First-principles data

cubic EuB₆ (europium hexaboride) (Pm3̄m, no. 221) by BLYP -> bulk modulus 145 GPa [measured: bulk modulus 157 GPa (single crystal, 298 K, X-ray compression)]
FeOCl (Pmmn) by HSE06+D3, Reuss's bound, as under hydrostatic pressure -> bulk modulus 27 GPa [measured: bulk modulus 45 GPa (FeOCl type, 6 K, XRD equation of state)]